Simulation summary

When AuCoNi2Sn4 [P2/m] is calculated with PET-OMat-S (machine-learned potential), the V/N is 18.8 Å^3/atom. We ran r²SCAN on Ta3CN2 [Amm2] and found that its V/N is 11.7 Å^3/atom. We ran bond-order (force field) on Cd4SeTe3 [P-43m] and found that its V/N is 32.3 Å^3/atom. We ran LDA on Hf4C3N [Pm-3m] and found that its V/N is 11.8 Å^3/atom. We ran PET-OMat-S (machine-learned potential) on Co3Mn [Pmmm] and found that its V/N is 10.8 Å^3/atom. When Al4P2AsSb [Cm] is calculated with PBE, the V/N is 23.6 Å^3/atom. When CoNi2Pd3 [C2/m] is calculated with PET-OMat-S (machine-learned potential), the V/N is 13.3 Å^3/atom. When TaMoN2 [P-3m1] is calculated with PBEsol, the V/N is 10.2 Å^3/atom. We ran SevenNet-0 (machine-learned potential) on PbSSeSn [Cm] and found that its V/N is 27.6 Å^3/atom. When CdGeLi2O4 [C2221] is calculated with MACE-MPA-0+D3(BJ) (machine-learned potential), the V/N is 12.5 Å^3/atom. Experimentally, CdGeLi2O4 (Pmn21) has a volume of 11.65 Å³/atom (diffraction). We ran r²SCAN on AlSb [F-43m] and found that its V/N is 29.6 Å^3/atom. As measured, it has a volume of 28.86 Å³/atom (diffraction). When Cl5K4Na [Immm] is calculated with PBEsol, the V/N is 28.8 Å^3/atom. We ran rev-vdW-DF2 on Zr2SnPtS8 [C2/m] and found that its V/N is 22.3 Å^3/atom. When CuAu-ordered Ga2SbAs [P-4m2] is calculated with PBE+D3, the V/N is 26.8 Å^3/atom. We ran PBEsol on GaMnNi2 [I4/mmm] and found that its V/N is 11.6 Å^3/atom. When CuO4Rh2 [Fd-3m] is calculated with PBEsol, the V/N is 10.9 Å^3/atom. When CuO4Rh2 (I41/amd) is measured, the volume is 10.76 Å³/atom (295 K, diffraction). We ran r²SCAN on rhombohedral bismuth [R-3m] and found that its V/N is 36.7 Å^3/atom. In the lab, it shows a volume of 35.38 Å³/atom (diffraction). We ran PBE on CCr8N3 [C222] and found that its V/N is 9.7 Å^3/atom. When YSc2In2N5 [Immm] is calculated with PET-OMAD-S (machine-learned potential), the V/N is 12.4 Å^3/atom. We ran PBE+D3(BJ) on MoReS2Se2 [P21/m] and found that its V/N is 18.3 Å^3/atom. We ran r²SCAN on BrClH4MnO2 [Cm] (remark: not the ground state) and found that its V/N is 13.8 Å^3/atom. We ran RPBE on GaInO3 [R32] and found that its V/N is 12.1 Å^3/atom. In experiments on GaInO3 (P63/mmc), the volume is 11.42 Å³/atom (diffraction). When AlAsGaIn2P3 [Pmm2] is calculated with PET-OMat-S (machine-learned potential), the V/N is 24.2 Å^3/atom. When L12 Pd3Pt [Pm-3m] is calculated with PET-OMat-S (machine-learned potential), the V/N is 15.3 Å^3/atom. When B2NP [Pmc21] is calculated with PBEsol, the V/N is 8.6 Å^3/atom. We ran PBEsol on Cs2PbCl6 [I4/mmm] and found that its V/N is 31.3 Å^3/atom. As measured, Cs2PbCl6 (Fm-3m) has a volume of 31.38 Å³/atom (diffraction). When Ge4SiSn3 [P-43m] is calculated with r²SCAN, the V/N is 26.7 Å^3/atom. When Ge2Se3Sn2Te [Cm] is calculated with PBE, the V/N is 27.8 Å^3/atom. We ran PBEsol on Cu2Se2Tl [I4/mmm] and found that its V/N is 20.0 Å^3/atom. When Al5Cd2 [I4/mmm] is calculated with PBEsol, the V/N is 17.9 Å^3/atom. We ran PBE on delafossite copper indium oxide and found that its V/N is 14.1 Å^3/atom. As measured, it has a volume of 13.60 Å³/atom (diffraction). We ran revPBE on zincblende silicon carbide and found that its V/N is 10.7 Å^3/atom. Measurements on it find a volume of 10.35 Å³/atom (diffraction).